Calculated properties

When simple cubic Bi is calculated with PBE (remark: doubtful), the ⟨vF⟩ is 15.90 10⁵ m/s.

We ran revPBE on hexagonal TaNbP2 (tantalum niobium phosphide) [P-6m2, #187] (biaxially strained by +2.25% in the (0001) plane) and found that its ⟨vF⟩ is 3.518 10⁵ m/s.

When CdTiSb2 [P3m1] (on the lattice of CdZrSb2) is calculated with PBEsol, the ⟨vF⟩ is 2.136 10⁵ m/s.

When face-centered cubic Ag is calculated with LAK, the ⟨vF⟩ is 14.45 10⁵ m/s, the directionally averaged bare plasma frequency is 8.963 eV and the ρ × λ (directional average) is 9.065 10⁻¹⁶ Ω m². As measured, it has a plasma energy of 9.01 eV (Drude fit by eye to infrared optical constants).

We ran PBEsol on hexagonal HfN (hafnium nitride) [P6_3/mmc, #194] (uniaxially strained by +1.6% along [0001], zero transverse strain) (remark: doubtful) and found that its ⟨vF⟩ is 6.400 10⁵ m/s.

We ran PBEsol on cubic intermetallic La3Zn [Pm-3m, #221] (remark: doubtful) and found that its ⟨vF⟩ is 3.509 10⁵ m/s.

We ran RPBE on rhombohedral InGaP2 (indium gallium phosphide) [R-3m, #166] (remark: doubtful) and found that its ⟨vF⟩ is 6.692 10⁵ m/s.

When tetragonal intermetallic AlGa [P4/mmm, #123] (at 8 GPa) is calculated with rVV10, the ⟨vF⟩ is 15.09 10⁵ m/s.